First-principles data

[optB86b-vdW] hexagonal nickel(II) sulfide: lattice constant a = 3.434 Å, lattice constant c = 5.163 Å [experimental value: a = 3.44 Å (high-temperature form, NiAs type)]
[rev-vdW-DF2] CdO (cadmium oxide) (Fm-3m): lattice constant a = 4.725 Å [experimental value: a = 4.695 Å (298 K)]
[r2SCAN+rVV10] TlCr₅Se₈ (C2/m): lattice constant a = 18.800 Å, lattice constant b = 3.647 Å, lattice constant c = 8.996 Å, cell angle β = 104.94 degrees [experimental value: a = 18.699, b = 3.594, c = 8.942 Å (diffraction, on the paper's own axes)]
[PBEsol] TmFeO3 (Pnma): lattice constant a = 5.562 Å, lattice constant b = 7.458 Å, lattice constant c = 5.135 Å [experimental value: a = 5.576, b = 7.584, c = 5.251 Å (diffraction, on the paper's own axes)]
[BLYP] Lu₅Sn₃ (P6₃/mcm): lattice constant a = 8.856 Å, lattice constant c = 6.506 Å
[PBE+D3] Ag2GeS3 (Cmc21): lattice constant a = 11.691 Å, lattice constant b = 6.968 Å, lattice constant c = 6.460 Å [experimental value: a = 11.788, b = 7.075, c = 6.343 Å (300 K, synchrotron powder XRD, on the paper's own axes)]
[vdW-DF2] RbSn2Br5 (I4/mcm): lattice constant a = 8.799 Å, lattice constant c = 14.920 Å [experimental value: a = 8.433, c = 14.735 Å (tetragonal, (NH4)Pb2Br5 type, 295 K, neutron powder diffraction)]
[optB86b-vdW] B2 YAu: lattice constant a = 3.571 Å [experimental value: a = 3.559 Å (CsCl type, 298 K)]
[rVV10] Na2Te (Fm-3m): lattice constant a = 7.298 Å [experimental value: a = 7.329 Å (antifluorite)]
[LAK] CsSc(SeO3)2 (Pnma): lattice constant a = 17.614 Å, lattice constant b = 5.655 Å, lattice constant c = 7.030 Å [experimental value: a = 17.48, b = 5.604, c = 6.992 Å (298 K, diffraction, on the paper's own axes)]
[r2SCAN0] KSbSe2 (P-1): lattice constant a = 6.507 Å, lattice constant b = 6.522 Å, lattice constant c = 12.457 Å, cell angle α = 98.27 degrees, cell angle β = 99.03 degrees, cell angle γ = 102.69 degrees
[r2SCAN] MoSi2-type OsAl₂: lattice constant a = 3.157 Å, lattice constant c = 8.310 Å [experimental value: a = 3.162, c = 8.302 Å (MoSi2 type)]
[optB88-vdW] alpha-KHF2 (I4/mcm): lattice constant a = 5.637 Å, lattice constant c = 6.712 Å [experimental value: a = 5.681, c = 6.824 Å (tetragonal)]
[r2SCAN+D3] monoclinic silver orthovanadate: lattice constant a = 9.873 Å, lattice constant b = 4.972 Å, lattice constant c = 10.179 Å, cell angle β = 115.21 degrees [experimental value: a = 10.188, b = 4.975, c = 10.201 Å (single crystal, 153 K, single-crystal X-ray diffraction, on the paper's own axes)]
[HSE06] CsIO₃ (cesium iodate) (R3m): lattice constant a = 6.700 Å, lattice constant c = 8.235 Å [experimental value: a = 6.605 Å]
[rVV10] FeOCl (iron oxychloride) (Pmmn): lattice constant a = 3.405 Å, lattice constant b = 3.669 Å, lattice constant c = 7.790 Å [experimental value: a = 3.302, b = 3.78, c = 7.917 Å (diffraction, on the paper's own axes)]
[revTPSS] ceria (CeO₂): lattice constant a = 5.438 Å [experimental value: a = 5.41 Å (fluorite, X-ray diffraction)]
[vdW-DF3-opt2] δ-tantalum nitride: lattice constant a = 4.397 Å [experimental value: a = 4.336 Å (δ, NaCl type, 298 K)]
[LAK] NiSO₄ (nickel sulfate) (Cmcm): lattice constant a = 5.181 Å, lattice constant b = 7.889 Å, lattice constant c = 6.395 Å [experimental value: a = 5.155, b = 7.842, c = 6.338 Å (diffraction, on the paper's own axes)]
[RPBE] PbFeO(BO₃) (Pnma): lattice constant a = 7.650 Å, lattice constant b = 6.094 Å, lattice constant c = 8.441 Å [experimental value: a = 7.009, b = 5.941, c = 8.334 Å (X-ray diffraction, on the paper's own axes)]
[rev-vdW-DF2] InBr (indium(I) bromide) (Cmcm): lattice constant a = 4.508 Å, lattice constant b = 12.339 Å, lattice constant c = 4.624 Å [experimental value: a = 4.46, b = 12.39, c = 4.73 Å (diffraction, on the paper's own axes)]
[r2SCAN+D4] inverse spinel CuFe2O4 (Imma): lattice constant a = 5.796 Å, lattice constant b = 5.725 Å, lattice constant c = 8.859 Å
[PBEsol] celestine (strontium sulfate): lattice constant a = 8.337 Å, lattice constant c = 6.860 Å [experimental value: a = 8.377, b = 5.35, c = 6.873 Å (diffraction, on the paper's own axes)]
[revTPSS] spinel iron orthogermanate: lattice constant a = 8.402 Å [experimental value: a = 8.411 Å (spinel)]